First-principles data

KRhTe2 in P-3m1, element: Te
functional: r2SCAN+rVV10, harmonic
lowest zone-center optical phonon frequency from r2SCAN (imaginary modes shown as negative): 97 cm⁻¹
maximum Γ-point phonon frequency ω_max (r²SCAN, no non-analytic term correction): 202 cm⁻¹
r2SCAN frequency of the softest cell-doubling mode (imaginary shown as negative): 31 cm⁻¹
wavenumber of the largest imaginary mode at the r²SCAN level (written as negative, 0 if absent): 0 cm⁻¹
maximum phonon wavenumber at the r2SCAN level: 204 cm⁻¹
average phonon frequency (r2SCAN): 133 cm⁻¹

NaAl2 in Imma
functional: r2SCAN, harmonic
lowest zone-center optical phonon frequency from r2SCAN (imaginary modes shown as negative): 130 cm⁻¹
maximum Γ-point phonon frequency ω_max (r²SCAN, no non-analytic term correction): 315 cm⁻¹
r2SCAN frequency of the softest cell-doubling mode (imaginary shown as negative): -53 cm⁻¹
wavenumber of the largest imaginary mode at the r²SCAN level (written as negative, 0 if absent): -53 cm⁻¹
maximum phonon wavenumber at the r2SCAN level: 315 cm⁻¹

AuCu3-type YSn3, at: R
functional: r2SCAN, harmonic
lowest zone-center optical phonon frequency from r2SCAN (imaginary modes shown as negative): 64 cm⁻¹
maximum Γ-point phonon frequency ω_max (r²SCAN, no non-analytic term correction): 147 cm⁻¹
r2SCAN frequency of the softest cell-doubling mode (imaginary shown as negative): 5 cm⁻¹
wavenumber of the largest imaginary mode at the r²SCAN level (written as negative, 0 if absent): 0 cm⁻¹
maximum phonon wavenumber at the r2SCAN level: 149 cm⁻¹
average phonon frequency (r2SCAN): 85 cm⁻¹

Ca2ScSbO6 in R3
functional: r2SCAN, harmonic
lowest zone-center optical phonon frequency from r2SCAN (imaginary modes shown as negative): 114 cm⁻¹
maximum Γ-point phonon frequency ω_max (r²SCAN, no non-analytic term correction): 766 cm⁻¹
r2SCAN frequency of the softest cell-doubling mode (imaginary shown as negative): 91 cm⁻¹
wavenumber of the largest imaginary mode at the r²SCAN level (written as negative, 0 if absent): 0 cm⁻¹
maximum phonon wavenumber at the r2SCAN level: 768 cm⁻¹
average phonon frequency (r2SCAN): 347 cm⁻¹

Zr3Mo2S10 in P312
functional: r2SCAN+rVV10, harmonic
lowest zone-center optical phonon frequency from r2SCAN (imaginary modes shown as negative): 2 cm⁻¹
maximum Γ-point phonon frequency ω_max (r²SCAN, no non-analytic term correction): 472 cm⁻¹
r2SCAN frequency of the softest cell-doubling mode (imaginary shown as negative): 2 cm⁻¹
wavenumber of the largest imaginary mode at the r²SCAN level (written as negative, 0 if absent): 0 cm⁻¹
maximum phonon wavenumber at the r2SCAN level: 472 cm⁻¹
average phonon frequency (r2SCAN): 250 cm⁻¹

PrPt4B in P6/mmm
functional: r2SCAN+rVV10, harmonic
lowest zone-center optical phonon frequency from r2SCAN (imaginary modes shown as negative): 54 cm⁻¹
maximum Γ-point phonon frequency ω_max (r²SCAN, no non-analytic term correction): 573 cm⁻¹
r2SCAN frequency of the softest cell-doubling mode (imaginary shown as negative): 33 cm⁻¹
wavenumber of the largest imaginary mode at the r²SCAN level (written as negative, 0 if absent): 0 cm⁻¹
maximum phonon wavenumber at the r2SCAN level: 580 cm⁻¹
average phonon frequency (r2SCAN): 174 cm⁻¹

delafossite CuBO2
functional: r2SCAN, harmonic
lowest zone-center optical phonon frequency from r2SCAN (imaginary modes shown as negative): -306 cm⁻¹
maximum Γ-point phonon frequency ω_max (r²SCAN, no non-analytic term correction): 920 cm⁻¹
r2SCAN frequency of the softest cell-doubling mode (imaginary shown as negative): -318 cm⁻¹
wavenumber of the largest imaginary mode at the r²SCAN level (written as negative, 0 if absent): -366 cm⁻¹
maximum phonon wavenumber at the r2SCAN level: 1093 cm⁻¹

delafossite CuAlO2 in R-3m
functional: r2SCAN, harmonic
lowest zone-center optical phonon frequency from r2SCAN (imaginary modes shown as negative): 158 cm⁻¹
maximum Γ-point phonon frequency ω_max (r²SCAN, no non-analytic term correction): 773 cm⁻¹
r2SCAN frequency of the softest cell-doubling mode (imaginary shown as negative): 77 cm⁻¹
wavenumber of the largest imaginary mode at the r²SCAN level (written as negative, 0 if absent): 0 cm⁻¹
maximum phonon wavenumber at the r2SCAN level: 881 cm⁻¹
average phonon frequency (r2SCAN): 420 cm⁻¹
observed: highest zone-centre phonon 767 cm⁻¹ (delafossite, powder, Raman spectroscopy)